Calculated properties

Crystal & Space group & System & experimental value & Theory & V/N [Å3/atom] \\
\hline
Ba₂TiSnO₆ & Pmm2 & (001) biaxial strain, ε = -0.75% & - & MACE-MPA-0 (machine-learned potential) & 13.9 \\
paraelectric LN & R-3c & - & volume = 10.29 Å³/atom (diffraction) & MACE-MPA-0 (machine-learned potential) & 11.2 \\
RbLaTi₂O₆ & P4/mmm & - & - & PBE & 12.4 \\
SnSiO4 & P21/c & +1% uniaxial strain along [100] & - & PET-OMAD-S (machine-learned potential) & 9.9 \\
Hf₄WSi₅ & R-3m & pressurized to 3 GPa & - & MACE-MPA-0 (machine-learned potential) & 17.8 \\
face-centered cubic tantalum metal & - & - & Ta (P-421m): volume = 18.44 Å³/atom (295 K, diffraction) & r²SCAN & 18.7 \\
Ga₄O & P-43m & - & - & rev-vdW-DF2 & 17.8 \\
B1 calcium monotelluride & - & - & volume = 31.93 Å³/atom (diffraction) & WC & 31.2 \\
wurtzite GaAs & P63mc & - & GaAs (F-43m): volume = 22.59 Å³/atom (diffraction) & PBEsol & 23.0 \\
Ag3Sb & Pm-3m & - & Ag3Sb (Pmm2): volume = 18.69 Å³/atom (diffraction) & rSCAN & 19.2 \\
HfZrGe₂O₈ & P422 & (001) biaxial strain, ε = +2.4% & - & PET-OMAD-S (machine-learned potential) & 10.5 \\
InGaZnO4 & R3m & +1.6% biaxial strain in the (0001) plane & - & PET-OMAD-S (machine-learned potential) & 11.9 \\
TiRuNiAl & P4mm & - & - & PBE & 13.6 \\
Co2Pd & P-3m1 & - & - & PBEsol & 12.0 \\
GeSiC₂ & R3m & (11-20) biaxial strain, ε = -1% & - & PBEsol & 10.9 \\
aluminium phosphide & P-6m2 & - & - & PBE & 16.9 \\